Calculated properties

## monoclinic hafnia (P2$_{1}$/c, monoclinic), Si substitutional on Hf (SiHf), 1 in 8
PBE results
theoretical largest gap near E$_{F}$: 4.188 eV
theoretical gap between the highest occupied and lowest unoccupied levels: 4.188 eV
expt.: undoped HfO2 (monoclinic, P21/c): band gap = 5.7 eV

## monoclinic ordered MoS$_{1.5}$Se$_{0.5}$ (P2$_{1}$/m, monoclinic)
LDA results
theoretical largest gap near E$_{F}$: 0.731 eV
theoretical gap between the highest occupied and lowest unoccupied levels: 0.731 eV
expt.: MoS1.5Se0.5 (alloy, P63/mmc): optical gap = 1.79 eV (1 layer, photoluminescence)

## cubic germanium(IV) nitride (I$\bar{4}$3d, cubic), neutral native N interstitial (N$_{\mathrm{i}}$), 28-atom cell
rSCAN results
remark: doubtful
theoretical largest gap near E$_{F}$: 0.645 eV

## rhombohedral ordered Cd$_{0.75}$Zn$_{0.25}$S$_{0.75}$Se$_{0.25}$ (R3m, rhombohedral)
HSE06@PBE results
theoretical largest gap near E$_{F}$: 2.046 eV
theoretical gap between the highest occupied and lowest unoccupied levels: 2.046 eV

## monoclinic ordered Sc$_{0.25}$Ga$_{0.25}$Al$_{0.5}$N (Pm, monoclinic), O substitutional on N (ON) (next to 1 Al, 2 Ga and 1 Sc), under +1.6% of biaxial strain in the (001) plane ({10-10} on the underlying hexagonal axes), 6.25% O
PBE results
theoretical largest gap near E$_{F}$: 2.507 eV
theoretical gap between the highest occupied and lowest unoccupied levels: 0.000 eV

## monoclinic ordered CdSe$_{0.25}$Te$_{0.75}$ (Pm, monoclinic), In substitutional on Cd (InCd) (site 2 of 4), 1 in 16
PBEsol+D3(BJ) results
remark: doubtful
theoretical largest gap near E$_{F}$: 0.304 eV

## MgMnO$_{3}$ ilmenite
PBEsol results
theoretical largest gap near E$_{F}$: 1.846 eV
theoretical gap between the highest occupied and lowest unoccupied levels: 1.846 eV

## triclinic Si$_{6}$ON$_{7}$ (P1, triclinic), middle pair
r²SCAN+D3(BJ) results
theoretical largest gap near E$_{F}$: 2.054 eV
theoretical gap between the highest occupied and lowest unoccupied levels: 2.054 eV

## rhombohedral LAO
HSE06 results
theoretical largest gap near E$_{F}$: 5.540 eV
theoretical gap between the highest occupied and lowest unoccupied levels: 5.540 eV
expt.: band gap = 5.6 eV (single crystal, optical measurement)

## monoclinic GaAlO$_{3}$ (Cm, monoclinic)
HSE06@PBE results
theoretical largest gap near E$_{F}$: 5.016 eV
theoretical gap between the highest occupied and lowest unoccupied levels: 5.016 eV
expt.: GaAlO3 (alloy, R-3c): band gap = 6.45 eV (film, XPS energy-loss onset)

## rhombohedral ordered Mg$_{0.5}$Zn$_{0.5}$SiO$_{3}$ (R3, rhombohedral), neutral vacancy on the O sublattice (VO) (next to 1 Mg and 2 Si), 40-atom cell
revPBE+D3(BJ) results
theoretical largest gap near E$_{F}$: 3.075 eV
theoretical gap between the highest occupied and lowest unoccupied levels: 3.075 eV

## tetragonal calcium lanthanum sulfide (I$\bar{4}$2d, tetragonal), Na substitutional on Ca (NaCa), 1 in 4
SCAN results
theoretical largest gap near E$_{F}$: 2.614 eV
theoretical gap between the highest occupied and lowest unoccupied levels: 0.000 eV
expt.: undoped CaLa2S4 (Th3P4 type, I-43d): band gap = 2.7 eV (powder)

## orthorhombic ordered Hf$_{0.5}$Zr$_{0.5}$O$_{2}$ (Pmmn, orthorhombic), neutral Zr-on-Hf antisite defect (ZrHf), 48-atom cell
PBEsol results
theoretical largest gap near E$_{F}$: 4.130 eV
theoretical gap between the highest occupied and lowest unoccupied levels: 4.130 eV

## triclinic ordered Sn$_{0.25}$Ge$_{0.375}$Si$_{0.375}$ (P1, triclinic), neutral Ge-on-Sn antisite defect (GeSn) (next to 2 Ge, 1 Si and 1 Sn), 32-atom cell
PBE results
theoretical largest gap near E$_{F}$: 0.241 eV
theoretical gap between the highest occupied and lowest unoccupied levels: 0.241 eV

## rhombohedral scandium aluminate (R3c, rhombohedral), In substitutional on Al (InAl), 1 in 8
HSEsol results
theoretical largest gap near E$_{F}$: 6.611 eV
theoretical gap between the highest occupied and lowest unoccupied levels: 6.611 eV

## BiSb$_{3}$Te$_{6}$, isolated sheet
SCAN results
theoretical largest gap near E$_{F}$: 0.826 eV
theoretical gap between the highest occupied and lowest unoccupied levels: 0.826 eV

## orthorhombic ordered W$_{0.75}$Mo$_{0.25}$S$_{2}$ (Pmm2, orthorhombic)
LDA results
theoretical largest gap near E$_{F}$: 0.841 eV
theoretical gap between the highest occupied and lowest unoccupied levels: 0.841 eV
expt.: W0.75Mo0.25S2 (alloy, P63/mmc): optical gap = 1.9 eV (1 layer, reflectance contrast at room temperature)

## LiGaAsI (R3m)
PBE+D4 results
theoretical largest gap near E$_{F}$: 0.699 eV
theoretical gap between the highest occupied and lowest unoccupied levels: 0.699 eV

## B1 rubidium bromide, S substitutional on Br (SBr), 12.5% S
WC results
theoretical largest gap near E$_{F}$: 3.553 eV
theoretical gap between the highest occupied and lowest unoccupied levels: 0.000 eV
expt.: undoped RbBr (rocksalt, Fm-3m): band gap = 7.4 eV

## trigonal ordered Hf$_{0.75}$Ti$_{0.25}$S$_{1.25}$Se$_{0.75}$ (P3m1, trigonal), Bi substitutional on Ti (BiTi), 1 in 4
HSEsol results
theoretical largest gap near E$_{F}$: 0.677 eV
theoretical gap between the highest occupied and lowest unoccupied levels: 0.000 eV
total magnetization of the cell: 1 μ_B
largest local spin magnetic moment μ$_{spin}$: 0.102 μ_B

## rhombohedral lithium hexafluoroniobate (R$\bar{3}$, rhombohedral)
HSE06 results
theoretical largest gap near E$_{F}$: 7.330 eV
theoretical gap between the highest occupied and lowest unoccupied levels: 7.330 eV

## trigonal GeSi$_{11}$ (P3m1, trigonal)
PBE results
theoretical largest gap near E$_{F}$: 0.580 eV
theoretical gap between the highest occupied and lowest unoccupied levels: 0.580 eV

## xenotime-type lanthanum orthophosphate
HSE06+D3(BJ) results
theoretical largest gap near E$_{F}$: 7.188 eV
theoretical gap between the highest occupied and lowest unoccupied levels: 7.188 eV
expt.: LaPO4 (P21/c): optical gap = 8.0 eV (host exciton creation energy near 10 K)

## rutile TiO2 (P42/mnm), neutral Ti vacancy, 24-atom cell
mBJ results
theoretical largest gap near E$_{F}$: 0.923 eV
theoretical gap between the highest occupied and lowest unoccupied levels: 0.277 eV
expt.: undoped TiO2 (rutile, P42/mnm): band gap = 3.0 eV (bulk)

## moissanite-6H (silicon carbide)
rSCAN results
theoretical largest gap near E$_{F}$: 2.404 eV
theoretical gap between the highest occupied and lowest unoccupied levels: 2.404 eV
expt.: band gap = 3.0 eV (6H, indirect)

## monoclinic ordered Si$_{0.5}$Ge$_{0.5}$ (Cm, monoclinic), In substitutional on Si (InSi) (site 3 of 5), 1 in 15
r2SCAN results
theoretical largest gap near E$_{F}$: 0.682 eV
theoretical gap between the highest occupied and lowest unoccupied levels: 0.000 eV
expt.: Si0.5Ge0.5 (alloy, amorphous): optical gap = 1.43 eV (film, hydrogenated a-Si,Ge:H, about 50 at.% Ge, magnetron sputtered, Tauc plot)

## trigonal ordered MoSe$_{0.5}$Te$_{1.5}$ (P3m1, trigonal), Br substitutional on Se (BrSe), 1 in 4
PBE+D3(BJ) results
theoretical largest gap near E$_{F}$: 0.460 eV
theoretical gap between the highest occupied and lowest unoccupied levels: 0.000 eV

## YNbO4 (P2/c)
PBE0 results
theoretical largest gap near E$_{F}$: 5.703 eV
theoretical gap between the highest occupied and lowest unoccupied levels: 5.703 eV
expt.: YNbO4 (monoclinic fergusonite, C2/c): band gap = 4.55 eV (powder, UV-vis diffuse reflectance)

## Ga3AlO6 (R3), neutral Ga vacancy (site 2 of 3), 40-atom cell
HSE06 results
theoretical largest gap near E$_{F}$: 3.142 eV
theoretical gap between the highest occupied and lowest unoccupied levels: 1.245 eV
total magnetization of the cell: 3 μ_B
largest local spin magnetic moment μ$_{spin}$: 0.631 μ_B
expt.: Al0.5Ga1.5O3 (alloy, monoclinic beta, C2/m): band gap = 5.15 eV (film, XPS energy loss onset)

## rutile cobalt fluoride, Cu substitutional on Co (CuCo), under -1.6% of biaxial strain in the (001) plane, 1 in 8
HSE06 results
theoretical largest gap near E$_{F}$: 2.339 eV
theoretical gap between the highest occupied and lowest unoccupied levels: 2.270 eV
total magnetization of the cell: 22 μ_B
largest local spin magnetic moment μ$_{spin}$: 2.633 μ_B

## orthorhombic calcium manganate (Pnma, orthorhombic), N substitutional on O (NO) (5-fold site), 4.17% N
PBE results
remark: not the ground state
theoretical largest gap near E$_{F}$: 0.289 eV
theoretical gap between the highest occupied and lowest unoccupied levels: 0.100 eV
expt.: undoped CaMnO3 (Pnma): optical gap = 1.55 eV (at room temperature, from the onset of optical conductivity)

## CdCl2-type cadmium(II) bromide, neutral native Br interstitial (Br$_{\mathrm{i}}$), 36-atom cell
HSE06 results
remark: doubtful
theoretical largest gap near E$_{F}$: 1.587 eV
expt.: undoped CdBr2 (R-3m): band gap = 4.5 eV